Computed values

According to PBEsol, AgHTa2O6 (space group #146) has a calculated Eg of 2.29 eV.
According to PBE0, HfTi3O8 (space group #44) has a calculated Eg of 4.21 eV.
At the PBEsol+D3(BJ)-ATM level, zincblende mercury selenide ((111)-plane biaxial strain: +2.4%, cell clamped out of plane) shows a calculated Eg of 0.00 eV. Experimentally, unstrained HgSe (F-43m) has a band gap of 0.0 eV (zero-gap material).
According to LDA+U, MgSnO2 (space group #99) has a calculated Eg of 1.44 eV.
According to PBE0@PBE, spinel tin nitride (at 6 gigapascals) has a calculated Eg of 2.54 eV. When Sn3N4 (γ, spinel, Fd-3m) at ambient pressure is measured, the band gap is 1.55 eV.
At the HSE06+D4 level, wurtzite InN (space group P63mc) shows a calculated Eg of 0.56 eV. Experimentally, it has a band gap of 0.7 eV (300 K, direct).
At the r2SCAN level, Y4Ti3SnO14 (space group #166) (under +1.5% shear between [1-100] and [11-20]) shows a calculated Eg of 3.49 eV.
At the PBE level, WP2 (space group Cmc21) (-2% uniaxial strain along [010]) shows a calculated Eg of 0.00 eV. Experiment gives unstrained WP2 (Cmc21) a band gap of 0 eV (a metal, no gap).
At the PBE0@PBE level, LiInHf2O6 (space group #146) (uniaxial strain ∥ [0001]: +2%, transverse dimensions constant) shows a calculated Eg of 6.43 eV.
At the GW (G₀W₀@PBE) level, GaAsP2Te6 (space group #146) shows a calculated Eg of 0.58 eV.
According to r2SCAN, Ga2PAs (space group #31) has a calculated Eg of 1.55 eV. Experiment gives Ga2PAs (alloy, F-43m) a band gap of 2.0 eV (300 K).
At the HSE06@PBE level, Hg4SnGeSe8 (space group #5) (uniaxially strained by +1.2% along [010]) shows a calculated Eg of 0.99 eV.
According to HSEsol, InCuF2Cl2 (space group #99) has a calculated Eg of 0.00 eV.
At the PBE level, HfCo2Si (space group #123) (uniaxially strained by +1% along [110]) shows a calculated Eg of 0.00 eV.
According to vdW-DF2, AuAgSb (space group P4/nmm) (on the lattice of AuCuSb) has a calculated Eg of 0.00 eV.
At the AM05 level, Ni3Sn4 (space group #12) ((001) in-plane biaxial strain of +0.5%) shows a calculated Eg of 0.00 eV. When unstrained Ni3Sn4 (C2/m) is measured, the band gap is 0 eV (metallic, no gap).
At the GW (G₀W₀@PBE) level, hafnium titanate (space group #113) shows a calculated Eg of 3.82 eV. Experiment gives HfTiO4 (orthorhombic, Pbcn) an optical gap of 3.42 eV (film, annealed, indirect allowed transition, XPS Hf:Ti 0.38:0.62, optical absorption).
According to r2SCAN, MgHfTa2O8 (space group #3) has a calculated Eg of 4.51 eV.
At the GW (G₀W₀@PBE) level, YScAl2N4 (space group P2/m) shows a calculated Eg of 1.46 eV.
At the PBEsol level, magnesium tin nitride (space group #160) (using the MgGeN2 cell parameters) shows a calculated Eg of 0.22 eV. When unstrained MgSnN2 (alloy, Fm-3m) is measured, the band gap is 2.3 eV.
According to HSE06, InGaSeTe (space group P-6m2) has a calculated Eg of 1.04 eV.
At the PBE level, HfPtSe2Te2 (space group #10) (at 1 gigapascals) shows a calculated Eg of 0.00 eV.
At the PBE level, ilmenite-type ZnSnO3 (space group R-3) shows a calculated Eg of 1.54 eV. In experiments on it, the band gap is 3.7 eV (powder, optical absorption).
At the HSE06 level, YGaN2 (space group #166) (using the ScGaN2 cell parameters) shows a calculated Eg of 2.30 eV.
At the PBEsol level, L11 CoPt (space group #166) shows a calculated Eg of 0.00 eV. Experimentally, CoPt (phase not stated) has a band gap of 0 eV (metallic, no gap).
According to HSE06@PBE, LiAsI4 (space group C2/m) has a calculated Eg of 2.21 eV.
According to PBE, perovskite cesium cadmium fluoride ((001) in-plane biaxial strain of -2.4%) has a calculated Eg of 3.22 eV.
At the HSE03 level, SnGe7 (space group P3m1) (+3% biaxial strain in the (0001) plane, other dimensions held) (remark: doubtful: the step to a band edge, which was taken from another method's bands, may not hold here) shows a calculated Eg of 0.00 eV. Experimentally, SnGe7 (alloy, Fd-3m) has a band gap of 0.49 eV (film, 4 K, photoluminescence peak).
According to HSE06@PBE, LaBiAl2O6 (space group #155) has a calculated Eg of 3.86 eV.
At the HSE06@PBE level, Ga2S2Te (space group #109) (at 1 gigapascals) shows a calculated Eg of 2.78 eV.
At the r2SCAN level, SnGeSeTe (space group #99) (uniaxially strained by -1.5% along [100]) shows a calculated Eg of 0.00 eV.
At the HSE06 level, Si3Ge5 (space group #215) shows a calculated Eg of 0.91 eV.